Relaxed structures from a DFT study of interstitial Pt in GaAs (F-43m); neutral

They can include metastable forms, forms that only their symmetry keeps from distorting, and reference structures, such as a clean host or a free molecule. Many lattices were held, and may come from another functional.

A supercell with the defect (108 As, 108 Ga and 1 Pt atoms), relaxed in r2SCAN:
217
Lattice="0 17.0155 0 -17.0155 0 0 0 0 17.0155" pbc="T T T"
Ga -8.509 2.839 0
Ga -11.334 5.681 -0.001
Ga -5.684 5.682 0.002
Ga -14.176 8.506 0
Ga -8.502 8.513 0.002
Ga -2.841 8.5 0.005
Ga -11.333 11.331 0.002
Ga -0.008 11.315 0.003
Ga -5.663 11.352 0.004
Ga -8.515 14.175 0.005
Ga -5.7 17.007 0.003
Ga -16.979 0.036 0.103
Ga -2.918 2.866 0.082
Ga -14.149 14.096 0.083
As -9.924 1.417 1.418
As -15.556 1.46 1.436
As -12.751 4.264 1.417
As -7.093 4.254 1.42
As -1.424 4.268 1.432
As -15.598 7.091 1.418
As -9.919 7.096 1.42
As -4.26 7.088 1.424
As -12.761 9.922 1.42
As -7.084 9.932 1.418
As -1.425 9.913 1.428
As -9.927 12.755 1.424
As -4.23 12.785 1.394
As -12.747 15.591 1.432
As -7.102 15.591 1.427
As -4.287 1.391 1.451
As -15.624 12.728 1.451
As -1.413 15.602 1.456
Ga -14.166 -0.001 2.842
Ga -8.511 0 2.84
Ga -11.339 2.839 2.833
Ga 0 2.85 2.842
Ga -14.176 5.676 2.834
Ga -8.507 5.674 2.837
Ga -2.838 5.682 2.848
Ga -11.341 8.508 2.837
Ga -5.673 8.511 2.837
Ga 0 8.504 2.84
Ga -8.504 11.342 2.837
Ga -2.84 11.352 2.827
Ga -11.333 14.178 2.848
Ga -5.663 14.175 2.827
Ga -5.687 2.838 2.851
Ga -14.177 11.328 2.852
Ga -0.008 14.176 2.864
Ga -2.839 17.007 2.864
As -4.254 9.931 4.248
As -7.084 12.761 4.248
As -12.753 1.422 4.256
As -7.1 1.417 4.264
As -1.415 1.423 4.257
As -15.593 4.263 4.256
As -9.925 4.256 4.254
As -4.256 4.254 4.257
As -12.759 7.09 4.254
As -7.09 7.092 4.254
As -1.418 7.095 4.26
As -15.598 9.915 4.264
As -9.923 9.925 4.254
As -12.761 12.759 4.257
As -1.425 12.752 4.266
As -15.592 15.6 4.257
As -9.92 15.597 4.26
As -4.264 15.591 4.266
Ga -17.011 0.004 5.673
Ga -11.336 0.003 5.67
Ga -5.676 0 5.675
Ga -14.174 2.841 5.668
Ga -8.513 2.839 5.677
Ga -2.836 2.839 5.673
Ga -17.012 5.679 5.67
Ga -11.342 5.673 5.671
Ga -5.673 5.674 5.671
Ga -14.176 8.502 5.677
Ga -8.507 8.508 5.671
Ga -2.838 8.513 5.666
Ga -11.341 11.342 5.671
Ga -5.673 11.342 5.668
Ga 0 11.339 5.675
Ga -14.176 14.179 5.673
Ga -8.502 14.177 5.666
Ga -2.841 14.175 5.679
As -15.591 1.424 7.084
As -9.929 1.421 7.093
As -4.254 1.417 7.089
As -12.759 4.256 7.089
As -7.09 4.256 7.089
As -1.417 4.264 7.081
As -15.594 7.086 7.093
As -9.925 7.09 7.089
As -4.256 7.096 7.083
As -12.759 9.925 7.089
As -7.09 9.925 7.087
As -1.418 9.919 7.084
As -15.598 12.761 7.089
As -9.919 12.759 7.083
As -4.26 12.755 7.091
As -12.751 15.598 7.081
As -7.096 15.597 7.084
As -1.418 15.597 7.087
Ga -14.164 0.005 8.491
Ga -8.506 0.003 8.501
Ga -2.834 -0.001 8.505
Ga -11.346 2.839 8.51
Ga -5.669 2.839 8.503
Ga -17.01 2.852 8.491
Ga -14.176 5.669 8.51
Ga -8.507 5.673 8.506
Ga -2.835 5.681 8.498
Ga -17.012 8.509 8.501
Ga -11.342 8.508 8.506
Ga -5.673 8.508 8.505
Ga -14.176 11.346 8.503
Ga -8.507 11.342 8.505
Ga -2.838 11.331 8.497
Ga -11.334 14.181 8.498
Ga -5.684 14.178 8.497
Ga -0.001 14.181 8.505
As -12.762 1.422 9.926
As -7.092 1.422 9.917
As -1.411 1.435 9.898
As -15.593 4.253 9.926
As -9.925 4.256 9.923
As -4.253 4.264 9.915
As -12.759 7.09 9.923
As -7.09 7.09 9.923
As -1.417 7.098 9.915
As -15.593 9.923 9.917
As -9.925 9.925 9.923
As -4.256 9.922 9.925
As -1.424 12.747 9.911
As -12.751 12.762 9.915
As -7.093 12.759 9.925
As -15.58 15.604 9.898
As -9.917 15.598 9.915
As -4.268 15.591 9.911
Ga -17.009 0.007 11.299
Ga -11.327 0.005 11.328
Ga -5.677 -0.001 11.33
Ga -8.504 2.841 11.338
Ga -2.814 2.858 11.321
Ga -17.01 5.688 11.328
Ga -11.346 5.669 11.34
Ga -5.67 5.676 11.34
Ga -14.174 8.511 11.338
Ga -8.513 8.502 11.34
Ga -2.836 8.506 11.34
Ga -11.339 11.346 11.34
Ga -5.687 11.328 11.341
Ga 0 11.338 11.33
Ga -2.919 14.097 11.313
Ga -14.157 14.201 11.321
Ga -8.509 14.179 11.34
Ga -14.192 2.823 11.356
As -1.454 15.563 12.588
As -4.272 1.459 12.72
As -1.411 4.281 12.744
As -15.556 12.744 12.72
As -12.734 15.604 12.744
As -15.613 1.402 12.777
As -9.92 1.424 12.755
As -12.762 4.253 12.757
As -7.092 4.263 12.757
As -15.591 7.096 12.755
As -9.929 7.086 12.758
As -4.254 7.091 12.762
As -12.753 9.923 12.757
As -7.1 9.915 12.762
As -1.415 9.922 12.756
As -4.287 12.728 12.788
As -9.925 12.761 12.762
As -7.093 15.6 12.756
Ga -2.939 0.036 14.143
Ga -16.979 14.075 14.143
Ga -14.135 0.007 14.173
Ga -8.509 0.004 14.175
Ga -5.678 2.849 14.18
Ga -17.009 2.88 14.173
Ga -11.327 2.852 14.174
Ga -14.164 5.688 14.174
Ga -8.506 5.679 14.176
Ga -2.834 5.674 14.18
Ga -17.011 8.506 14.175
Ga -11.337 8.509 14.176
Ga -5.676 8.504 14.179
Ga -14.166 11.338 14.18
Ga -8.511 11.339 14.179
Ga -2.839 11.315 14.187
Ga -11.341 14.181 14.18
Ga -5.7 14.176 14.188
Pt -0.682 16.329 14.863
As -12.734 1.435 15.591
As -7.093 1.423 15.594
As -1.453 1.589 15.633
As -15.58 4.281 15.591
As -9.917 4.264 15.597
As -4.268 4.268 15.603
As -12.751 7.098 15.597
As -7.096 7.095 15.597
As -1.418 7.092 15.597
As -15.592 9.922 15.594
As -9.92 9.919 15.597
As -4.264 9.913 15.604
As -12.747 12.747 15.603
As -1.413 12.723 15.592
As -7.102 12.752 15.604
As -15.424 15.563 15.634
As -9.923 15.597 15.597
As -4.291 15.603 15.592
Ga -11.341 -0.001 17.014
Ga -14.157 2.858 16.994
Ga -0.001 5.674 17.014
Ga -2.797 14.218 16.977

A supercell with the defect (32 As, 32 Ga and 1 Pt atoms), relaxed in HSE06 with r2SCAN's correction to the forces for the k-mesh:
65
Lattice="0 11.3332 0 -11.3332 0 0 0 0 11.3332" pbc="T T T"
Ga -11.286 0.046 0.1
Ga -2.919 2.845 0.085
Ga -8.487 8.414 0.084
As -9.863 1.469 1.422
As -7.065 4.266 1.412
As -1.427 4.251 1.42
As -4.214 7.117 1.381
As -7.081 9.905 1.42
As -1.402 9.93 1.441
As -4.288 1.381 1.454
As -9.951 7.044 1.454
Ga -8.481 0.005 2.823
Ga -5.681 2.838 2.847
Ga -11.327 2.85 2.823
Ga -8.494 5.651 2.847
Ga -2.832 5.686 2.813
Ga -5.646 8.499 2.813
Ga -0.011 8.504 2.854
Ga -2.827 11.321 2.854
As -1.403 1.433 4.225
As -4.246 4.266 4.231
As -7.065 7.085 4.231
As -1.427 7.078 4.248
As -9.898 9.928 4.225
As -4.254 9.905 4.248
As -7.093 1.422 4.259
As -9.91 4.239 4.258
Ga -11.33 0.001 5.628
Ga -5.656 0.005 5.647
Ga -2.805 2.864 5.634
Ga -11.327 5.676 5.647
Ga -8.468 8.526 5.634
Ga -8.525 2.807 5.691
Ga -5.681 5.651 5.66
Ga -2.917 8.415 5.655
As -1.451 9.879 6.92
As -4.256 1.468 7.029
As -9.864 7.076 7.03
As -9.94 1.392 7.107
As -7.092 4.239 7.077
As -1.403 4.274 7.064
As -4.287 7.045 7.117
As -7.058 9.928 7.064
Ga -8.461 0 8.496
Ga -2.932 0.046 8.453
Ga -11.331 2.871 8.497
Ga -5.656 2.85 8.493
Ga -2.827 5.645 8.51
Ga -8.481 5.676 8.493
Ga -11.286 8.402 8.453
Ga -5.687 8.504 8.51
Pt -0.679 10.658 9.183
As -7.059 1.433 9.902
As -9.898 4.274 9.902
As -4.254 4.25 9.926
As -7.082 7.078 9.926
As -1.401 7.058 9.901
As -9.751 9.877 9.95
As -4.274 9.931 9.901
As -1.454 1.584 9.952
Ga -8.468 2.864 11.304
Ga -0.011 5.645 11.327
Ga -5.646 5.686 11.332
Ga -2.786 8.546 11.286
Ga -5.687 11.321 11.327

A supercell with the defect (32 As, 32 Ga and 1 Pt atoms), relaxed in PBEsol with r2SCAN's correction to the forces for the k-mesh:
65
Lattice="0 11.3667 0 -11.3667 0 0 0 0 11.3667" pbc="T T T"
Ga -5.658 5.709 -0.001
Ga -11.316 0.051 0.094
Ga -2.941 2.844 0.1
Ga -8.523 8.425 0.1
As -9.885 1.481 1.418
As -7.082 4.285 1.416
As -1.435 4.259 1.424
As -4.217 7.15 1.375
As -7.108 9.932 1.424
As -1.401 9.966 1.441
As -4.312 1.373 1.471
As -9.994 7.054 1.471
Ga -8.506 0.01 2.827
Ga -11.356 2.861 2.827
Ga -2.841 5.709 2.816
Ga -5.658 8.526 2.816
Ga -5.703 2.848 2.861
Ga -8.518 5.664 2.861
Ga -0.017 8.533 2.867
Ga -2.833 11.35 2.867
As -1.404 1.44 4.235
As -4.258 4.285 4.24
As -7.082 7.109 4.24
As -9.927 9.963 4.235
As -7.119 1.428 4.277
As -9.939 4.248 4.277
As -1.435 7.101 4.266
As -4.265 9.932 4.266
Ga -2.807 2.881 5.644
Ga -8.485 8.56 5.644
Ga -0.002 11.364 5.645
Ga -5.669 0.01 5.664
Ga -8.562 2.805 5.72
Ga -11.356 5.698 5.664
Ga -5.703 5.664 5.677
Ga -2.941 8.425 5.681
As -1.463 9.904 6.94
As -4.26 1.481 7.044
As -9.885 7.107 7.044
As -9.983 1.384 7.141
As -7.119 4.248 7.097
As -1.404 4.29 7.085
As -7.076 9.963 7.085
As -4.312 7.054 7.152
Ga -2.935 0.051 8.474
Ga -5.669 2.861 8.515
Ga -0.002 2.88 8.527
Ga -8.506 5.698 8.515
Ga -2.833 5.658 8.541
Ga -11.316 8.431 8.474
Ga -5.709 8.533 8.541
Ga -8.487 11.364 8.527
Pt -0.663 10.704 9.188
As -7.076 1.44 9.929
As -9.927 4.29 9.929
As -1.401 7.084 9.926
As -4.283 9.966 9.926
As -1.463 1.585 9.988
As -4.265 4.259 9.96
As -7.108 7.101 9.96
As -9.782 9.904 9.988
Ga -8.485 2.881 11.332
Ga -2.783 8.584 11.308
Ga -0.017 5.658 11.358
Ga -5.709 11.35 11.358
